When pyrochlore Hf₂Y₂O₇ is calculated with HSE06, the computed smallest direct gap is 4.80 eV.
In the lab, SbAsS3 (amorphous) shows an optical gap of 1.93 eV (film, 298 K, indirect allowed Tauc fit, as-prepared, optical transmission). We ran HSE06 on SbAsS₃ (P1̄) and found that its computed smallest direct gap is 2.33 eV and its computed fundamental gap including spin–orbit effects is 2.29 eV.
When MoGa₃O₆ (Ia3̄) is calculated with HSE06, the computed smallest direct gap is 2.22 eV.
When V2WO7 (P21/c) is calculated with r²SCAN+U+rVV10, the computed smallest direct gap is 0.87 eV.
We ran r2SCAN on BaGeO₂ (P1̄) and found that its computed smallest direct gap is 0.41 eV.
When C₅HB₂N₂ (R3̄m) is calculated with HSE06, the computed smallest direct gap is 3.97 eV.
In experiments on CuB2O4 (tetragonal, I-42d), the band gap is 4.0 eV (single crystal, optical absorption). We ran r²SCAN+U on CuB2O4 (P42/mnm) and found that its computed smallest direct gap is 2.15 eV.
We ran r2SCAN on ScTeI7 (P-1) and found that its computed smallest direct gap is 1.93 eV.
When MgBeC (P63/mmc) is calculated with r²SCAN+rVV10, the computed smallest direct gap is 1.97 eV.
We ran r²SCAN+U on V₂As₂O₇ (I4₁md) and found that its computed smallest direct gap is 2.43 eV and its computed fundamental gap including spin–orbit effects is 2.39 eV.
When Zr₃Sc₃Si₂P₄S₂₄Cl (P1) is calculated with HSE06, the computed smallest direct gap is 2.53 eV.
When Mn₃BaS₄ (P3₁21) is calculated with r2SCAN, the computed smallest direct gap is 2.25 eV.
When Al₂CdGeAs₄ (I4̄2m) is calculated with r²SCAN+rVV10, the computed smallest direct gap is 1.41 eV.
When Cr₄AlO₁₂ (R3c) is calculated with r²SCAN+U, the computed smallest direct gap is 2.04 eV.
We ran r²SCAN+rVV10 on ZrSiSe₄ (P2₁/c) and found that its computed smallest direct gap is 0.72 eV.
When CsRbAu2 (Amm2) is calculated with HSE06, the computed smallest direct gap is 0.34 eV and the computed fundamental gap including spin–orbit effects is 0.25 eV.
We ran HSE06 on Tc₂MoZn₂N₆ (Cm) and found that its computed smallest direct gap is 0.67 eV.
When CrBe₃N₄ (Pmn2₁) is calculated with HSE06, the computed smallest direct gap is 3.15 eV.
We ran r²SCAN+U on Cu3V2O8 (P21/c) and found that its computed smallest direct gap is 1.89 eV.
We ran r²SCAN+U on Nb₂Mn₃Ni₃Li₄O₁₆ (P1) and found that its computed smallest direct gap is 2.19 eV.
We ran HSE06 on SnFr₄Te₄ (P4̄2₁c) and found that its computed smallest direct gap is 2.32 eV.
Measurements on CuI (F-43m) find a band gap of 2.95 eV (sphalerite, 298 K, direct). When γ-CuI (F-43m) is calculated with r2SCAN, the computed smallest direct gap is 1.67 eV.
When SnPO₃Cl₃ (C2/m) is calculated with HSE06, the computed smallest direct gap is 4.78 eV.
When Mo₂B₂O₉ (P2₁/c) is calculated with r2SCAN, the computed smallest direct gap is 2.72 eV.
When GaRuNbO6 (P312) is calculated with r2SCAN, the computed smallest direct gap is 0.35 eV.
We ran r²SCAN+rVV10 on HfLaAsO₆ (P312) and found that its computed smallest direct gap is 3.64 eV.
When HfZnO₃ (P6₃mc) is calculated with r2SCAN, the computed smallest direct gap is 3.86 eV.
Experiment gives AgIO3 (Pca21) a band gap of 3.4 eV (approximate value). We ran HSE06 on β-AgIO₃ and found that its computed smallest direct gap is 3.89 eV and its computed fundamental gap including spin–orbit effects is 3.78 eV.
We ran HSE06 on Be₅Zn₇Si₆O₂₄ (P1) and found that its computed smallest direct gap is 5.64 eV and its E_compound − E_competing phases is 36 meV/atom.
When Cr₂₂CoCd₇S₄₀ (Cm) is calculated with HSE06, the computed smallest direct gap is 1.01 eV.
When GeAs (C2/m) is measured, the band gap is 0.8 eV (monoclinic layered, single crystal, 77 K, scanning tunnelling spectroscopy). We ran HSE06 on monoclinic GeAs and found that its computed smallest direct gap is 0.95 eV.
We ran r²SCAN+rVV10 on Ge₂S₄F (C222₁) and found that its computed smallest direct gap is 1.95 eV.